Calculated properties

According to GGA-PBE, the (110) face of fluorite-type Al2Cu (space group Fm-3m) (6.1 Å thick layer) has a surface formation energy of 1.24 J m-2.

According to r²SCAN, the (110) surface of Sc3In2N5 (space group I4/mmm) (4.6 Å film) has an E_vac − E_VBM of 4.18 eV.

At the r2SCAN+rVV10 level, a film, in (001) orientation, of niobium (roughly 12 angstroms thick) shows a WF of 3.62 eV.

According to PBEsol0, the (010) surface of PbSn3O8 (space group Cmmm) (6.9 Å film) has a calculated E_gap of 2.29 eV.

At the PBE0 level, InGaMgO4 (space group R3m) shows a calculated E_gap of 4.42 eV.

According to revTPSS, Ta(Nb) in rocksalt niobium carbide (1 out of 16) has a DOS near EF (about ±0.4 eV) of 0.361 states/eV per atom.

According to GGA-PBEsol, the (10-11) face of rhombohedral Ag4Te3 (space group R-3m) (7.2 Å thick layer) has a calculated E_gap of 0.00 eV.

At the SevenNet-l3i5 (machine-learned potential) level, Zr(Ru) in 4H-barium ruthenate (space group P63/mmc) (1 out of 8) shows a substitution energy of -6.87 eV.

According to r²SCAN, Ag(Cu) in cubic copper (space group Fm-3m) (1 out of 27) has a lattice parameter a of 3.603 Å, a ⟨dNN⟩ (dopant site, 12-fold coordination) of 2.591 Å and a volume change per atom of 2.035 %.

According to PBE+D3(BJ), a 2D form of trigonal Hf2ZrSe6 (space group P-31m) (layer count 4) has a mean nearest-neighbour (NN) spacing of 2.672 Å, a vertical height h between the lowest and highest atoms of 21.40 Å and a mean interlayer spacing ⟨d⟩ of 6.072 Å.

At the PBE+D3(BJ) level, orthorhombic SbAsS3 (space group Pmn21) shows a volume per atom of 22.3 Å³/atom.

In the lab, the (110) surface of AlSb (F-43m) shows an ionisation energy of 5.22 eV ((110) face). According to r²SCAN, the (110) surface of AlSb (space group F-43m) (4.4 Å film) has an E_vac − E_VBM of 5.39 eV.

At the GGA-PBEsol level, the (100) face of gamma''-Ni3Nb (space group I4/mmm) (5.5 Å thick layer) (remark: doubtful: it includes the strain energy of another functional's geometry) shows a surface formation energy of 2.87 J m-2.

According to GGA-PBEsol, F(O) in monoclinic GeSiN2O (space group Cc) (1 out of 6) has a lattice parameter a of 9.382 Å, a b of 5.662 Å, a c lattice constant of 5.004 Å, a ⟨dNN⟩ (dopant site, 2-fold coordination) of 2.056 Å and a volume change per atom of 2.054 %.

According to r²SCAN, Ni6GaSi (space group P4/mmm) has a maximum spin magnetic moment on a single atom of 0.260 μB.

According to GGA-PBEsol, Mo(In) in corundum-type indium oxide (space group R-3c) (1 out of 16) (remark: doubtful: the moment doesn't fit the electron count, so bands are partly filled on this k-mesh) has a net spin magnetisation per cell of 2.482 μB and a maximum spin magnetic moment on a single atom of 1.205 μB.

According to GGA-PBEsol, the (010) surface of PdNiSi2 (space group Pmn21) (16.1 Å film) has a WF of 4.84 eV.

At the PBEsol0 level, the (11-20) face of rhombohedral Pb4SnSe5 (space group R-3m) (8.6 Å thick layer) shows a calculated min. direct gap of 1.928 eV.

According to GGA-PBEsol, the (010) face of orthorhombic TiGeSi (space group Fdd2) (4.3 Å thick layer) has a surface formation energy of 1.78 J m-2.

According to DFT-LDA, the (11-20) face of rhombohedral CoRu (space group R-3m) (7.7 Å thick layer) has a WF of 4.50 eV.

According to GGA-PBE, the (110) surface of LuAu2In (space group Fm-3m) (9.8 Å film) has a mean nearest-neighbour (NN) spacing of 2.970 Å, a height difference between the highest and lowest nuclei in the film of 7.617 Å and a minimum interatomic distance of 2.945 Å.

According to WC, a film, in (111) orientation, of nickel disilicide (t ≈ 12 Å, outermost Si atoms replaced with Cu) has a DOS near EF (about ±0.2 eV) of 0.334 states/eV per atom.

According to GGA-PBE, tetragonal ScCo2Si2 (space group I4/mmm) (remark: doubtful: it includes the strain energy of another functional's geometry) has an E_form of -0.78 eV atom⁻¹.

According to GGA-PBE, orthorhombic Cd2MgZnS2Se2 (space group Fmm2) has a mean Mg–neighbor distance (4 nearest neighbors) of 2.539 Å.